Al₄SSe₃ in #156 by PET-MAD-S 1.6+D3(BJ) (machine-learned potential) => arithmetic mean of the Voigt and Reuss shear moduli 18.70 GPa, Young's modulus (Voigt–Reuss–Hill average) 47.11 GPa, C11 104.4 GPa, C12 29.39 GPa, C13 10.45 GPa, C33 34.25 GPa
InPS₄ in #82, under 2 GPa pressure by DFT-PBE => a 5.607 Å, unit-cell parameter c 9.060 Å, mass per unit volume 3.195 g cm⁻³, average distance from each atom to its closest neighbor 2.127 Å, minimum first-shell distance around P 2.052 Å, longest P bond length in the first coordination shell 2.052 Å [experiment: InPS4 (tetragonal, I-4) at ambient pressure: a = 5.6 Å, density 3.16 g/cm³]
FeHf₆STe in #174 by DFT-r2SCAN => mass per unit volume 12.58 g cm⁻³, a 7.537 Å, unit-cell parameter c 3.452 Å, ⟨dNN⟩ (Hf site, 2-fold coordination) 2.624 Å
1T-Se₂Sn in #164, (0001) biaxial strain, ε = +2% by PBE+D3(BJ) => average volume per atom 25.8 Å3/atom [experiment: unstrained Se2Sn (P-3m1): volume 25.73 Å³/atom (diffraction)]
Na6BiAs in P4/mmm by DFT-r2SCAN => average volume per atom 24.7 Å3/atom
GeSe₂ in #122 by DFT (LDA) (remark: doubtful: it relaxed to a cell whose proportions differ from the given one's by over 8%) => average volume per atom 25.1 Å3/atom
CNRuW in #31 by DFT (LDA) => heat of formation -0.08 eV/atom
MoTe₂, sheet by DFT-HSE06 => calculated E_gap 1.74 eV
BiGa in #194 by r²SCAN+SOC (remark: doubtful: it relaxed to a cell whose proportions differ from the given one's by over 8%) => heat of formation 0.14 eV/atom
InN₃ScY in #156, +3% (0001) biaxial strain, out-of-plane dimension fixed by DFT-PBE (remark: without LO-TO splitting) => maximum zone-center phonon frequency (no LO-TO splitting) 530 cm^-1
BrNZn₂ in #156, lattice fixed to that of Zn₂NI by PBE+D3(BJ) => average distance from each atom to its closest neighbor 2.118 Å, ⟨dNN⟩ (Br site, 3-fold coordination) 2.586 Å
Ge₂HfPt in #31, (001) biaxial strain, ε = +2% by DFT-r2SCAN => longest Ge bond length in the first coordination shell 2.887 Å, strain perpendicular to the (001) plane -2.105 %
Ga₅Ta₃V₃ in #194 by DFT-PBE => net magnetic moment μ 0.00 μB per atom
Sc2InGaN4 in Fmmm by LDA (VWN) (remark: doubtful: it includes the strain energy of another functional's geometry) => energy relative to the ordered Pmm2 structure 6.096 meV/atom
C₄Co₁₁Eu₃ in #191 by PBE+U => average volume per atom 12.0 Å3/atom
Fe2Co3PdNi2 in Pmm2, +3.6% shear strain between [001] and [010] by MACE-MPA-0 (machine-learned potential) => ΔE vs. the undeformed cell 5.586 meV/atom, shear stress τ 4.173 GPa
rock-salt YN in Fm-3m, -1.6% uniaxial strain along [110] by DFT-PBEsol => calculated E_gap 0.00 eV [experiment: unstrained YN (Fm-3m): band gap 1.5 eV]
Al₂Co₂Cu₃ in #160 by DFT-PBE => net magnetic moment μ 0.39 μB per atom
rock-salt InP in Fm-3m by PBE+D3(BJ) => K0 83 GPa [experiment: bulk modulus 130 GPa (NaCl, high-pressure phase, extrapolated to zero pressure, ADXD)]
GeSiSn₂ in #25, +1% (001) biaxial strain, out-of-plane dimension fixed by GFN1-xTB (tight binding) => ΔE vs. the undeformed cell 2.560 meV/atom, mean in-plane normal stress in the tension-positive convention 1.457 GPa
CdPd in #187 by DFT-r2SCAN => C13 106.2 GPa, C33 224.7 GPa, C44 48.27 GPa, Poisson's ratio (Voigt–Reuss–Hill average) 0.372, speed of sound (longitudinal, polycrystalline) 3.886 km s⁻¹, transverse sound velocity vt of the polycrystalline aggregate 1.752 km s⁻¹
Al₃In₅N₈ in #12, (010) biaxial strain, ε = +1% by DFT-r2SCAN => longest N bond length in the first coordination shell 2.352 Å, strain perpendicular to the (010) plane -0.557 %
CoRuSn₂ in #191 by DFT-PBE => net magnetic moment μ 0.22 μB per atom
MoSe₆W in #51, under 1 GPa pressure by PBE+D3(BJ) => longest Mo bond length in the first coordination shell 2.475 Å, dilatation ΔV/V -3.486 %